First-principles data

PET-OMat-S (machine-learned potential) run on CrB-type CaSi [Cmcm], at 2 GPa finished: volume = 23.0 Å³ per atom; vs expt.: CaSi (Cmcm) at ambient pressure: volume 24.22 Å³/atom (diffraction)
PBE+D3(BJ) run on ZrSSe [C2/m, #12], -0.75% [010] uniaxial strain finished: volume = 23.0 Å³ per atom
rigid-ion Morse (force field) run on Ba3SrO4 [Pm-3m] finished: volume = 19.9 Å³ per atom
PBEsol run on TiHfCN [R3̄m, #166] finished: volume = 10.8 Å³ per atom
r2SCAN run on TiSi3O8 [P3], at 1.5 GPa finished: volume = 16.4 Å³ per atom
PBE run on Fe₃BiO₈ [R3̄m, #166] finished: volume = 12.5 Å³ per atom
MACE-MPA-0 (machine-learned potential) run on Si (silicon) finished: volume = 20.4 Å³ per atom; vs expt.: volume 20.02 Å³/atom (298 K, diffraction)
PET-MAD-S 1.6+D3(BJ) (machine-learned potential) run on BaCl₂ (barium chloride) [P3̄m1, #164] finished: volume = 35.0 Å³ per atom; vs expt.: BaCl2 (Fm-3m): volume 32.95 Å³/atom (diffraction)
PBEsol run on Ge₃Sb₂Se₃Te₃ [C2/m, #12] finished: volume = 26.3 Å³ per atom
r2SCAN run on PbGe₉ [Imm2, #44] finished: volume = 24.4 Å³ per atom
PBEsol run on Hf₄Zr₃N₇ [R3̄m, #166] finished: volume = 11.5 Å³ per atom
PBE run on Ga₃AlN₄ [P3m1, #156], -1.5% [0001] uniaxial strain finished: volume = 11.4 Å³ per atom
PBE run on Y2PdInSi4 [P4/mmm] finished: volume = 18.8 Å³ per atom
rev-vdW-DF2 run on Sn₂BiTaO₆ [Pmm2, #25] finished: volume = 16.6 Å³ per atom
MACE-MPA-0 (machine-learned potential) run on SnO₂ (stannic oxide) [Fddd, #70] finished: volume = 23.5 Å³ per atom; vs expt.: SnO2 (P42/mnm): volume 11.92 Å³/atom (diffraction)
PBE+D3(BJ) run on Ga3AlB2P6 [P-6m2] finished: volume = 17.8 Å³ per atom